Computed values

1. (100) HfNb2CN2 surface [I4mm, No. 107], film thickness 9.4 Å: DFT-PBEsol calculated band gap E_g 0.00 eV
2. ZrTi5 [P-62m, No. 189]: DFT-PBEsol calculated band gap E_g 0.00 eV
3. pyrite-type PdS2 [Pa-3]: DFT-r2SCAN calculated band gap E_g 0.00 eV; vs measured: PdS2 (Pbca): band gap = 0.8 eV (powder, upper end of quoted experimental range 0.7-0.8 eV)
4. (11-20) ordered In0.5Al0.5P0.5Sb0.5 surface [R3m, No. 160], film thickness 6.3 Å: r2SCAN+rVV10 calculated band gap E_g 0.54 eV
5. (110) chalcopyrite BeGeAs2 surface, film thickness 11.4 Å: DFT-r2SCAN calculated band gap E_g 0.54 eV
6. VH4O2Cl2 [C2/m, No. 12]: DFT-HSE06 (remark: not the ground state) calculated band gap E_g 3.75 eV
7. MgLaCu2Al [I-4m2], (100) surface, 4.1 Å film: DFT-HSE06 calculated band gap E_g 0.00 eV
8. Au4In2Sb [R-3m, No. 166]: DFT-PBEsol calculated band gap E_g 0.00 eV
9. Hf3ZnO [Cmcm, No. 63]: DFT-r2SCAN calculated band gap E_g 0.00 eV
10. InGaNAs [R3m], (11-20) surface, 9.3 Å film: DFT (LDA) calculated band gap E_g 0.18 eV
11. D03 triiron silicide: MS2 calculated band gap E_g 0.00 eV; vs measured: band gap = 0 eV (metallic, no gap)
12. HgGaAlS3Se [P1]: DFT-HSE06 calculated band gap E_g 2.60 eV
13. YZr5Zn6 [Immm, No. 71]: HISS calculated band gap E_g 0.00 eV
14. Fr3KBr4 [Cmmm, No. 65]: DFT-HSE06 calculated band gap E_g 4.92 eV
15. BeCuGaSe3 [Cm, No. 8]: DFT-HSE06 calculated band gap E_g 1.81 eV
16. CaZn [R-3m], (11-20) surface, 6.5 Å film: DFT-HSE06 calculated band gap E_g 0.00 eV
17. lead iodide [P3m1, No. 156], two-dimensional crystal, number of layers: 4: HSE12 calculated band gap E_g 3.26 eV; vs measured: PbI2 (R-3m): band gap = 2.8 eV (film, 2 layers, scanning tunnelling spectroscopy)
18. Nb6NiCu [I4/mmm], (100) surface, 6.9 Å film: DFT-HSE06 calculated band gap E_g 0.00 eV
19. WSeTe [Pmmn, No. 59]: r2SCAN-L calculated band gap E_g 0.94 eV
20. (100) Sr2Pt4Si3 surface [I-4m2, No. 119], film thickness 6.2 Å: DFT-HSE06 calculated band gap E_g 0.00 eV
21. ordered GeSe0.5Te0.5 [Pmc2_1, No. 26], two-dimensional crystal, 1 layer thick: DFT (LDA) calculated band gap E_g 0.93 eV
22. cadmium silicon phosphide chalcopyrite: DFT-PBEsol calculated band gap E_g 1.24 eV; vs measured: band gap = 2.2 eV (chalcopyrite, 298 K)
23. (11-20) ordered ZnS0.25Se0.5Te0.25 surface [R3m, No. 160], film thickness 6.0 Å: r2SCAN+D3(BJ) calculated band gap E_g 2.33 eV
24. CeNiSb2 [P4/nmm, No. 129]: DFT-HSE06 calculated band gap E_g 0.00 eV
25. CsTe [Pbam]: DFT-PBEsol calculated band gap E_g 1.00 eV
26. (110) TaMo8 surface [I4/mmm, No. 139], film thickness 20.0 Å: DFT-HSE06 calculated band gap E_g 0.00 eV
27. LuAlLa6O2 [Pmma, No. 51]: DFT-HSE06 calculated band gap E_g 0.00 eV
28. (101) Ta4CoP surface [P4/mcc, No. 124], film thickness 5.7 Å: DFT-PBEsol calculated band gap E_g 0.00 eV
29. Pb3SnSe4 [P4/mmm], (110) surface, 12.1 Å film: DFT-HSE06 calculated band gap E_g 1.33 eV
30. Ba2SrMg [P4mm], (110) surface, 9.0 Å film: DFT-HSE06 calculated band gap E_g 0.00 eV
31. HfSn2S2Te3Se [Cm, No. 8]: r2SCAN+D3(BJ) calculated band gap E_g 0.00 eV
32. (001) CeAgSi2 surface [Cmcm, No. 63], film thickness 4.1 Å: DFT-HSE06 calculated band gap E_g 0.00 eV